HSE predicts that the cadmium zinc selenide Cd2ZnSe3 (Imm2, #44) has a κ_lat (a axis, 300 K, HSE06 BTE) of 6.84 W/m-K, a bb component of the lattice thermal conductivity tensor at 300 K (BTE with HSE06 force constants) of 6.39 W/m-K, a κL,c (300 K, BTE, HSE06) of 6.58 W/m-K, a κ-weighted median phonon MFP (HSE06, BTE, 300 K) of 165.9 nm, an isotopically pure mean κL at 300 K (HSE06, BTE) of 6.71 W/m-K and a HSE06-BTE ratio of four-phonon to total scattering for heat-conducting modes at T = 300 K of 16.7 %. In the lab, Cd2ZnSe3 (alloy, P63mc) shows a thermal conductivity of 2.449 W/(m K) (295 K, photopyroelectric diffusivity and effusivity).
HSE predicts that the lithium aluminum selenide LiAlSe2 (I-42d, #122) has a κ_lat (a axis, 300 K, HSE06 BTE) of 10.96 W/m-K, a bb component of the lattice thermal conductivity tensor at 300 K (BTE with HSE06 force constants) of 10.96 W/m-K, a κL,c (300 K, BTE, HSE06) of 14.43 W/m-K, a κ-weighted median phonon MFP (HSE06, BTE, 300 K) of 145.0 nm, an isotopically pure mean κL at 300 K (HSE06, BTE) of 12.79 W/m-K and a HSE06-BTE ratio of four-phonon to total scattering for heat-conducting modes at T = 300 K of 12.7 %.
HSE predicts that Sr3SbBO3 (P6_3/mmc, #194) has a κ_lat (a axis, 300 K, HSE06 BTE) of 2.57 W/m-K, a bb component of the lattice thermal conductivity tensor at 300 K (BTE with HSE06 force constants) of 2.57 W/m-K, a κL,c (300 K, BTE, HSE06) of 2.53 W/m-K, a κ-weighted median phonon MFP (HSE06, BTE, 300 K) of 21.4 nm, an isotopically pure mean κL at 300 K (HSE06, BTE) of 2.61 W/m-K and a HSE06-BTE ratio of four-phonon to total scattering for heat-conducting modes at T = 300 K of 8.6 %.
HSE predicts that Zn2GeSiN4 (Pmn2_1, #31) has a κ_lat (a axis, 300 K, HSE06 BTE) of 63.20 W/m-K, a bb component of the lattice thermal conductivity tensor at 300 K (BTE with HSE06 force constants) of 51.49 W/m-K, a κL,c (300 K, BTE, HSE06) of 64.51 W/m-K, a κ-weighted median phonon MFP (HSE06, BTE, 300 K) of 557.5 nm, an isotopically pure mean κL at 300 K (HSE06, BTE) of 64.78 W/m-K and a HSE06-BTE ratio of four-phonon to total scattering for heat-conducting modes at T = 300 K of 3.3 %.
HSE predicts that the silver oxide Ag2O3 (Fdd2, #43) has a κ_lat (a axis, 300 K, HSE06 BTE) of 42.55 W/m-K, a bb component of the lattice thermal conductivity tensor at 300 K (BTE with HSE06 force constants) of 31.46 W/m-K, a κL,c (300 K, BTE, HSE06) of 16.50 W/m-K, a κ-weighted median phonon MFP (HSE06, BTE, 300 K) of 113.2 nm, an isotopically pure mean κL at 300 K (HSE06, BTE) of 30.84 W/m-K and a HSE06-BTE ratio of four-phonon to total scattering for heat-conducting modes at T = 300 K of 5.1 %.
HSE gives Cu2CdSiTe2S2 (C2, #5) a κ_lat (a axis, 300 K, HSE06 BTE) of 3.22 W/m-K, a bb component of the lattice thermal conductivity tensor at 300 K (BTE with HSE06 force constants) of 3.62 W/m-K, a κL,c (300 K, BTE, HSE06) of 3.65 W/m-K, a κ-weighted median phonon MFP (HSE06, BTE, 300 K) of 127.6 nm, an isotopically pure mean κL at 300 K (HSE06, BTE) of 3.51 W/m-K and a HSE06-BTE ratio of four-phonon to total scattering for heat-conducting modes at T = 300 K of 13.5 %.
HSE gives the yttrium copper telluride Y4CuTe3 (Cmmm, #65) (remark: without scattering by electrons; metallic, and in good metals electrons carry most of the heat; the lattice part leaves out scattering by electrons, so may be too high) a κ_lat (a axis, 300 K, HSE06 BTE) of 8.29 W/m-K, a bb component of the lattice thermal conductivity tensor at 300 K (BTE with HSE06 force constants) of 6.43 W/m-K, a κL,c (300 K, BTE, HSE06) of 7.61 W/m-K, an isotopically pure mean κL at 300 K (HSE06, BTE) of 7.54 W/m-K and a largest principal value of the lattice thermal conductivity tensor at 300 K (HSE06, phonon BTE) of 8.29 W/m-K.
HSE gives the gallium aluminum antimonide GaAlSb2 (P-4m2, #115) a κ_lat (a axis, 300 K, HSE06 BTE) of 47.09 W/m-K, a bb component of the lattice thermal conductivity tensor at 300 K (BTE with HSE06 force constants) of 47.09 W/m-K, a κL,c (300 K, BTE, HSE06) of 42.69 W/m-K, a κ-weighted median phonon MFP (HSE06, BTE, 300 K) of 1253.4 nm, an isotopically pure mean κL at 300 K (HSE06, BTE) of 46.61 W/m-K and a HSE06-BTE ratio of four-phonon to total scattering for heat-conducting modes at T = 300 K of 18.8 %.
HSE predicts that BaGe2P2 (P4_2mc, #105) has a κ_lat (a axis, 300 K, HSE06 BTE) of 2.19 W/m-K, a bb component of the lattice thermal conductivity tensor at 300 K (BTE with HSE06 force constants) of 2.19 W/m-K, a κL,c (300 K, BTE, HSE06) of 2.12 W/m-K, a κ-weighted median phonon MFP (HSE06, BTE, 300 K) of 63.9 nm, an isotopically pure mean κL at 300 K (HSE06, BTE) of 2.19 W/m-K and a HSE06-BTE ratio of four-phonon to total scattering for heat-conducting modes at T = 300 K of 8.7 %.
HSE predicts that the strontium copper zinc phosphide Sr2CuZn2P3 (P6_3/mmc, #194) has a κ_lat (a axis, 300 K, HSE06 BTE) of 6.51 W/m-K, a bb component of the lattice thermal conductivity tensor at 300 K (BTE with HSE06 force constants) of 6.51 W/m-K, a κL,c (300 K, BTE, HSE06) of 3.69 W/m-K, a κ-weighted median phonon MFP (HSE06, BTE, 300 K) of 39.5 nm, an isotopically pure mean κL at 300 K (HSE06, BTE) of 5.70 W/m-K and a HSE06-BTE ratio of four-phonon to total scattering for heat-conducting modes at T = 300 K of 7.6 %.
HSE predicts that the cadmium zinc sulfide Cd4ZnS5 (R3m, #160) has a κ_lat (a axis, 300 K, HSE06 BTE) of 9.95 W/m-K, a bb component of the lattice thermal conductivity tensor at 300 K (BTE with HSE06 force constants) of 9.95 W/m-K, a κL,c (300 K, BTE, HSE06) of 9.32 W/m-K, a κ-weighted median phonon MFP (HSE06, BTE, 300 K) of 163.8 nm, an isotopically pure mean κL at 300 K (HSE06, BTE) of 10.09 W/m-K and a four-phonon contribution to the total scattering rate of heat-carrying phonons at 300 K (HSE06) of 23 %.
HSE predicts that the scandium gallium phosphide Sc2GaP (Cmcm, #63) (remark: without scattering by electrons; metallic, and in good metals electrons carry most of the heat; the lattice part leaves out scattering by electrons, so may be too high) has a κ_lat (a axis, 300 K, HSE06 BTE) of 12.86 W/m-K, a bb component of the lattice thermal conductivity tensor at 300 K (BTE with HSE06 force constants) of 5.11 W/m-K, a κL,c (300 K, BTE, HSE06) of 15.09 W/m-K, an isotopically pure mean κL at 300 K (HSE06, BTE) of 11.11 W/m-K and a largest principal value of the lattice thermal conductivity tensor at 300 K (HSE06, phonon BTE) of 15.09 W/m-K.
HSE predicts that huanzalaite (MgWO4) has a κ_lat (a axis, 300 K, HSE06 BTE) of 6.07 W/m-K, a bb component of the lattice thermal conductivity tensor at 300 K (BTE with HSE06 force constants) of 4.48 W/m-K, a κL,c (300 K, BTE, HSE06) of 8.91 W/m-K, a κ-weighted median phonon MFP (HSE06, BTE, 300 K) of 24.3 nm, an isotopically pure mean κL at 300 K (HSE06, BTE) of 6.55 W/m-K and a HSE06-BTE ratio of four-phonon to total scattering for heat-conducting modes at T = 300 K of 4.7 %.
HSE predicts that SrVTeO6 (P312) (remark: without scattering by spins) has a κ_lat (a axis, 300 K, HSE06 BTE) of 3.91 W/m-K, a bb component of the lattice thermal conductivity tensor at 300 K (BTE with HSE06 force constants) of 3.91 W/m-K, a κL,c (300 K, BTE, HSE06) of 2.53 W/m-K, an isotopically pure mean κL at 300 K (HSE06, BTE) of 3.46 W/m-K and a largest principal value of the lattice thermal conductivity tensor at 300 K (HSE06, phonon BTE) of 3.91 W/m-K.
HSE gives Na2MgGeO4 (Pc, #7) a κ_lat (a axis, 300 K, HSE06 BTE) of 7.22 W/m-K, a bb component of the lattice thermal conductivity tensor at 300 K (BTE with HSE06 force constants) of 6.50 W/m-K, a κL,c (300 K, BTE, HSE06) of 8.11 W/m-K, a κ-weighted median phonon MFP (HSE06, BTE, 300 K) of 54.6 nm, an isotopically pure mean κL at 300 K (HSE06, BTE) of 7.55 W/m-K and a HSE06-BTE ratio of four-phonon to total scattering for heat-conducting modes at T = 300 K of 7.0 %.
HSE gives kyawthuite (BiSbO4) a κ_lat (a axis, 300 K, HSE06 BTE) of 8.15 W/m-K, a bb component of the lattice thermal conductivity tensor at 300 K (BTE with HSE06 force constants) of 6.47 W/m-K, a κL,c (300 K, BTE, HSE06) of 9.52 W/m-K, a κ-weighted median phonon MFP (HSE06, BTE, 300 K) of 31.4 nm, an isotopically pure mean κL at 300 K (HSE06, BTE) of 7.72 W/m-K and a HSE06-BTE ratio of four-phonon to total scattering for heat-conducting modes at T = 300 K of 9.7 %.
HSE predicts that NiV2Te2O10 (P-1, #2) (remark: without scattering by spins) has a κ_lat (a axis, 300 K, HSE06 BTE) of 1.94 W/m-K, a bb component of the lattice thermal conductivity tensor at 300 K (BTE with HSE06 force constants) of 3.11 W/m-K, a κL,c (300 K, BTE, HSE06) of 2.98 W/m-K, an isotopically pure mean κL at 300 K (HSE06, BTE) of 2.71 W/m-K and a largest principal value of the lattice thermal conductivity tensor at 300 K (HSE06, phonon BTE) of 3.17 W/m-K.
HSE predicts that the calcium manganese oxide CaMn4O8 (P-1, #2) (remark: without scattering by spins) has a κ_lat (a axis, 300 K, HSE06 BTE) of 12.09 W/m-K, a bb component of the lattice thermal conductivity tensor at 300 K (BTE with HSE06 force constants) of 4.85 W/m-K, a κL,c (300 K, BTE, HSE06) of 11.30 W/m-K, an isotopically pure mean κL at 300 K (HSE06, BTE) of 8.93 W/m-K and a largest principal value of the lattice thermal conductivity tensor at 300 K (HSE06, phonon BTE) of 12.44 W/m-K.
HSE gives scheelite-type ZrGeO4 a κ_lat (a axis, 300 K, HSE06 BTE) of 14.99 W/m-K, a bb component of the lattice thermal conductivity tensor at 300 K (BTE with HSE06 force constants) of 14.99 W/m-K, a κL,c (300 K, BTE, HSE06) of 9.23 W/m-K, a κ-weighted median phonon MFP (HSE06, BTE, 300 K) of 32.7 nm, an isotopically pure mean κL at 300 K (HSE06, BTE) of 13.36 W/m-K and a HSE06-BTE ratio of four-phonon to total scattering for heat-conducting modes at T = 300 K of 2.1 %.
HSE gives spinel ZnGa2O4 (Fd-3m, #227) a κ_lat (a axis, 300 K, HSE06 BTE) of 23.32 W/m-K, a bb component of the lattice thermal conductivity tensor at 300 K (BTE with HSE06 force constants) of 23.32 W/m-K, a κL,c (300 K, BTE, HSE06) of 23.32 W/m-K, a κ-weighted median phonon MFP (HSE06, BTE, 300 K) of 182.2 nm, an isotopically pure mean κL at 300 K (HSE06, BTE) of 23.68 W/m-K and a HSE06-BTE ratio of four-phonon to total scattering for heat-conducting modes at T = 300 K of 4.2 %. Measurements on ZnGa2O4 (Fd-3m) find a thermal conductivity of 22.9 W/(m K) (single crystal, 295 K, 2-omega method) and a thermal conductivity of 22.1 W/(m K) (single crystal, 295 K, laser flash diffusivity).
HSE predicts that the barium hafnium oxide Ba2Hf7O16 (R-3, #148) has a κ_lat (a axis, 300 K, HSE06 BTE) of 3.97 W/m-K, a bb component of the lattice thermal conductivity tensor at 300 K (BTE with HSE06 force constants) of 3.97 W/m-K, a κL,c (300 K, BTE, HSE06) of 5.97 W/m-K, a κ-weighted median phonon MFP (HSE06, BTE, 300 K) of 30.4 nm, an isotopically pure mean κL at 300 K (HSE06, BTE) of 4.64 W/m-K and a HSE06-BTE ratio of four-phonon to total scattering for heat-conducting modes at T = 300 K of 7.2 %.
HSE predicts that Sc2MoO6 (P42/mnm) has a κ_lat (a axis, 300 K, HSE06 BTE) of 4.83 W/m-K, a bb component of the lattice thermal conductivity tensor at 300 K (BTE with HSE06 force constants) of 4.83 W/m-K, a κL,c (300 K, BTE, HSE06) of 5.21 W/m-K, a κ-weighted median phonon MFP (HSE06, BTE, 300 K) of 7.2 nm, an isotopically pure mean κL at 300 K (HSE06, BTE) of 4.98 W/m-K and a HSE06-BTE ratio of four-phonon to total scattering for heat-conducting modes at T = 300 K of 13.3 %.
HSE predicts that PbZn2SiN4 (Pmn2_1, #31) has a κ_lat (a axis, 300 K, HSE06 BTE) of 32.62 W/m-K, a bb component of the lattice thermal conductivity tensor at 300 K (BTE with HSE06 force constants) of 25.42 W/m-K, a κL,c (300 K, BTE, HSE06) of 30.64 W/m-K, a κ-weighted median phonon MFP (HSE06, BTE, 300 K) of 514.1 nm, an isotopically pure mean κL at 300 K (HSE06, BTE) of 30.22 W/m-K and a HSE06-BTE ratio of four-phonon to total scattering for heat-conducting modes at T = 300 K of 3.8 %.
HSE gives the lanthanum gallium telluride LaGaTe2 (P2_1/m, #11) a κ_lat (a axis, 300 K, HSE06 BTE) of 1.26 W/m-K, a bb component of the lattice thermal conductivity tensor at 300 K (BTE with HSE06 force constants) of 1.13 W/m-K, a κL,c (300 K, BTE, HSE06) of 1.21 W/m-K, a κ-weighted median phonon MFP (HSE06, BTE, 300 K) of 29.4 nm, an isotopically pure mean κL at 300 K (HSE06, BTE) of 1.20 W/m-K and a HSE06-BTE ratio of four-phonon to total scattering for heat-conducting modes at T = 300 K of 19.0 %.
HSE predicts that Al2Si2O7 (C2/c) has a κ_lat (a axis, 300 K, HSE06 BTE) of 21.01 W/m-K, a bb component of the lattice thermal conductivity tensor at 300 K (BTE with HSE06 force constants) of 20.47 W/m-K, a κL,c (300 K, BTE, HSE06) of 23.09 W/m-K, a κ-weighted median phonon MFP (HSE06, BTE, 300 K) of 136.1 nm, an isotopically pure mean κL at 300 K (HSE06, BTE) of 21.74 W/m-K and a HSE06-BTE ratio of four-phonon to total scattering for heat-conducting modes at T = 300 K of 8.9 %.
HSE gives Sc2Se3 (Fddd) a κ_lat (a axis, 300 K, HSE06 BTE) of 4.06 W/m-K, a bb component of the lattice thermal conductivity tensor at 300 K (BTE with HSE06 force constants) of 4.19 W/m-K, a κL,c (300 K, BTE, HSE06) of 3.82 W/m-K, a κ-weighted median phonon MFP (HSE06, BTE, 300 K) of 59.9 nm, an isotopically pure mean κL at 300 K (HSE06, BTE) of 4.07 W/m-K and a HSE06-BTE ratio of four-phonon to total scattering for heat-conducting modes at T = 300 K of 4.0 %.
HSE gives the gallium aluminum phosphide GaAl2P3 (Cc, #9) a κ_lat (a axis, 300 K, HSE06 BTE) of 41.40 W/m-K, a bb component of the lattice thermal conductivity tensor at 300 K (BTE with HSE06 force constants) of 36.23 W/m-K, a κL,c (300 K, BTE, HSE06) of 41.52 W/m-K, a κ-weighted median phonon MFP (HSE06, BTE, 300 K) of 442.5 nm, an isotopically pure mean κL at 300 K (HSE06, BTE) of 40.82 W/m-K and a HSE06-BTE ratio of four-phonon to total scattering for heat-conducting modes at T = 300 K of 5.0 %.
HSE gives orthorhombic ZnGeN2 a κ_lat (a axis, 300 K, HSE06 BTE) of 61.46 W/m-K, a bb component of the lattice thermal conductivity tensor at 300 K (BTE with HSE06 force constants) of 63.43 W/m-K, a κL,c (300 K, BTE, HSE06) of 66.43 W/m-K, a κ-weighted median phonon MFP (HSE06, BTE, 300 K) of 445.3 nm, an isotopically pure mean κL at 300 K (HSE06, BTE) of 68.78 W/m-K and a HSE06-BTE ratio of four-phonon to total scattering for heat-conducting modes at T = 300 K of 3.2 %.
HSE gives the indium aluminum phosphide In2AlP3 (I-4m2, #119) a κ_lat (a axis, 300 K, HSE06 BTE) of 40.34 W/m-K, a bb component of the lattice thermal conductivity tensor at 300 K (BTE with HSE06 force constants) of 40.34 W/m-K, a κL,c (300 K, BTE, HSE06) of 28.46 W/m-K, a κ-weighted median phonon MFP (HSE06, BTE, 300 K) of 593.1 nm, an isotopically pure mean κL at 300 K (HSE06, BTE) of 36.48 W/m-K and a HSE06-BTE ratio of four-phonon to total scattering for heat-conducting modes at T = 300 K of 10.7 %.
HSE predicts that Na3MoN3 (Cc) has a κ_lat (a axis, 300 K, HSE06 BTE) of 1.68 W/m-K, a bb component of the lattice thermal conductivity tensor at 300 K (BTE with HSE06 force constants) of 1.18 W/m-K, a κL,c (300 K, BTE, HSE06) of 1.61 W/m-K, a κ-weighted median phonon MFP (HSE06, BTE, 300 K) of 11.0 nm, an isotopically pure mean κL at 300 K (HSE06, BTE) of 1.55 W/m-K and a HSE06-BTE ratio of four-phonon to total scattering for heat-conducting modes at T = 300 K of 16.8 %.
HSE gives Ba3Ca2Si2N6 (C2/c, #15) a κ_lat (a axis, 300 K, HSE06 BTE) of 2.74 W/m-K, a bb component of the lattice thermal conductivity tensor at 300 K (BTE with HSE06 force constants) of 2.45 W/m-K, a κL,c (300 K, BTE, HSE06) of 2.38 W/m-K, a κ-weighted median phonon MFP (HSE06, BTE, 300 K) of 24.8 nm, an isotopically pure mean κL at 300 K (HSE06, BTE) of 2.52 W/m-K and a HSE06-BTE ratio of four-phonon to total scattering for heat-conducting modes at T = 300 K of 6.8 %.
HSE gives the copper indium aluminum selenide Cu2InAlSe4 (I-4, #82) a κ_lat (a axis, 300 K, HSE06 BTE) of 4.79 W/m-K, a bb component of the lattice thermal conductivity tensor at 300 K (BTE with HSE06 force constants) of 4.79 W/m-K, a κL,c (300 K, BTE, HSE06) of 5.11 W/m-K, a κ-weighted median phonon MFP (HSE06, BTE, 300 K) of 155.3 nm, an isotopically pure mean κL at 300 K (HSE06, BTE) of 4.92 W/m-K and a HSE06-BTE ratio of four-phonon to total scattering for heat-conducting modes at T = 300 K of 16.7 %.